CaOSe [P-43m]; optB86b-vdW; energy of formation: -1.76 eV per atom
NaAu4Al4 [I422]; GGA-PBEsol; energy of formation: -0.44 eV per atom
Cs6OS2 [Fm-3m]; r2SCAN+rVV10; energy of formation: -1.23 eV per atom
Be2PdS3 [P-4m2]; r²SCAN; energy of formation: -0.96 eV per atom
CaAgSb [Pnma]; r²SCAN; energy of formation: -0.80 eV per atom
L21 GdAg2In; r²SCAN; energy of formation: -0.38 eV per atom
TaRhP [Pnma]; r²SCAN; energy of formation: -0.86 eV per atom
SmCuGe [P63/mmc]; r²SCAN; energy of formation: -0.76 eV per atom
LaRuC2 [Cmcm]; r²SCAN; energy of formation: -0.27 eV per atom
BaGe3 [Pm-3m]; GGA-PBEsol; energy of formation: -0.12 eV per atom
LiY2Sn6 [Cmmm]; r²SCAN; energy of formation: -0.46 eV per atom
KPd3Pb2 [P6mm]; GGA-PBEsol; energy of formation: -0.21 eV per atom
PtHf2Se6 [P-3m1]; r2SCAN+D4; energy of formation: -1.18 eV per atom
InBF4 [P4/nmm]; r2SCAN+rVV10; energy of formation: -2.72 eV per atom
LuFeB4 [Cmmm]; r²SCAN; energy of formation: -0.62 eV per atom
3R-zirconium(II) chloride [R3m]; vdW-DF3-opt2; energy of formation: -1.92 eV per atom [experiment: ZrCl2 (phase not stated): formation enthalpy = -120 kcal/mol, or -1.73 eV/atom (single crystal, 298.15 K)]
Li3YBi2Se2S4 [P-3m1]; r²SCAN; energy of formation: -1.26 eV per atom
K2Mg(SeO3)2 [R-3m]; HSE06; energy of formation: -1.59 eV per atom
SmNb17O44 [I-4]; r²SCAN; energy of formation: -2.93 eV per atom
iron mononitride (FeN) [F-43m]; HSE06; energy of formation: -0.18 eV per atom
NaAlSi2S6 [Cc]; r²SCAN; energy of formation: -1.03 eV per atom
YHfTaO6 [Pc]; HSE06; energy of formation: -3.42 eV per atom
lanthanum manganese oxide (LaMnO3) [Imma]; r²SCAN; energy of formation: -3.01 eV per atom [experiment: LaMnO3 (Pnma): formation enthalpy = -1425 kJ/mol (298.15 K, experimental standard enthalpy)]
niobium dioxide fluoride (NbO2F) [P-6m2]; r²SCAN; energy of formation: -3.05 eV per atom
Cs2NaAuO2 [Ibam]; r²SCAN; energy of formation: -1.05 eV per atom
TlAgCdSe2 [R3m]; r2SCAN+rVV10; energy of formation: -0.42 eV per atom
CsScPd5Te2 [P4/mmm]; r2SCAN+rVV10; energy of formation: -0.78 eV per atom
YBS3 [R32]; r2SCAN+rVV10; energy of formation: -1.32 eV per atom
K2PtH4 [I4/mmm], spin polarization neglected; r2SCAN+rVV10; energy of formation: -0.47 eV per atom
LiMgHfH5 [R3m]; r²SCAN; energy of formation: -0.37 eV per atom
Th2N2ClF [P4mm]; r2SCAN+rVV10; energy of formation: -2.72 eV per atom
CoIrO2 [R-3m]; r2SCAN+U; energy of formation: -0.93 eV per atom